DFT (r2SCAN) predicts that Cd3(CO3)(SeO3)(OH)2 in Pnma has an atomic volume of 11.9 Å³/atom. Experiment gives Cd3(CO3)(SeO3)(OH)2 (Pnma) a volume of 11.92 Å³/atom (diffraction).
revTPSS gives intermetallic Pd3Be16Zn5 in P-43m a magnetization M of 0.00 μ_B/atom.
DFT (r2SCAN) predicts that Ti3Hg2B4 (titanium mercury boride) in P-3m1 has an area-weighted mean surface energy from the Wulff construction of 1.56 J/m², a largest {hkl} Wulff area fraction of 46 %, an equilibrium crystal shape (ECS) flatness of 2.13, an elongation of the equilibrium morphology of 1, a Wadell sphericity of the Wulff polyhedron of 0.84 and a 5 nm particle formation energy of -0.582 eV/atom.
DFT (r2SCAN) gives La8Ni3CoO16 (lanthanum nickel cobalt oxide) in C2/m a crystallographic density D_x of 6.98 g/cc, a formation energy ΔE_cp relative to the most competing phases of 6 meV/atom and a cohesion energy of 6.38 eV/atom.
r2SCANh predicts that SrSiP2 in P212121 has a formation enthalpy of -0.84 eV/atom.
hybrid DFT (HSE06) predicts that ScGaO3 (scandium gallium oxide) in P63/mmc has a computed minimum direct band gap of 4.82 eV.
hybrid DFT (HSE06) predicts that Zn4B6O12S in I-43m has a computed minimum direct band gap of 6.54 eV.
DFT (r2SCAN) gives a (010) slab of nickel monoboride in Cmcm (remark: on (010), C next to Ni, H to B and Ni) a r²SCAN co-adsorption energy of adjacent CH4 fragments of 1.03 eV.
a hydrogen-like model (on r2SCAN+rVV10's band mass) predicts that the Mg_Li defect in Li2HgSn2F12 (lithium mercury tin fluoride) in P312 (remark: a hydrogen-like estimate) has a HSE06 ionization energy of the deepest defect level, measured from the nearer band edge of 0.18 eV and a HSE06 donor transition level of the dopant below the conduction-band minimum of 0.18 eV.
r2SCAN+rVV10 gives plumbous oxide in Aem2 an atomic volume of 19.1 Å³/atom. In the lab, PbO (P4/nmm) shows a volume of 19.83 Å³/atom (295 K, diffraction).
DFT (r2SCAN) predicts that K3W3O10 (potassium tungsten oxide) in Cmcm has a formation enthalpy of -2.36 eV/atom.
r2SCAN+rVV10 predicts that silicon(IV) oxide in C2/m has an atomic volume of 16.8 Å³/atom. In the lab, SiO2 (C2/m) shows a volume of 19.52 Å³/atom (340 K, diffraction).
hybrid DFT (HSE06) predicts that Ca3BiI3 (calcium bismuth iodide) in Pm-3m has a computed energy band gap of 1.99 eV.
r2SCAN+rVV10, against HSE06's band edges gives the H_i defect in LiB6C in Amm2 a donor ionization energy of 1.01 eV and a deepest defect energy level (above the VBM or below the CBM, whichever is closer) of 1.01 eV.
r2SCAN+D4 gives TbGeSe3 in R-3 a formation enthalpy of -1.21 eV/atom.
r2SCAN+U predicts that Cr2IrNb3O12 (chromium iridium niobium oxide) in I41md has a shear modulus μ of 97 GPa and a Young modulus of 255 GPa.
DFT (r2SCAN) predicts that Cu2GaO4 (copper gallium oxide) in I41/amd has a formation enthalpy of -1.14 eV/atom.
DFT (r2SCAN) gives intermetallic Ta2MnAl3 in R-3m a shear modulus μ of 125 GPa and a Young modulus of 299 GPa.
r2SCAN+rVV10 gives a (01-12) slab of intermetallic LaCu3 in R-3m an E_surf of 1.29 J/m².
r2SCAN+rVV10 predicts that GdAg14Cd6GaSn6Te14Se14 in C2 has an atomic volume of 29.8 Å³/atom.
hybrid DFT (HSE06) predicts that La3Zn3SbAs2O3 in C2/m has a magnetization M of 0.00 μ_B/atom.
hybrid DFT (HSE06) predicts that CaY2ScAl3HfO12 in Ibca has a computed energy band gap of 6.19 eV.
r2SCAN+U predicts that Cd2CoTeO6 in P21/c has a bulk modulus B_0 of 161 GPa.
r2SCAN+U predicts that HT-lithium cobalt dioxide has an atomic volume of 8.0 Å³/atom. When LiCoO2 (R-3m) is measured, the volume is 8.06 Å³/atom (diffraction).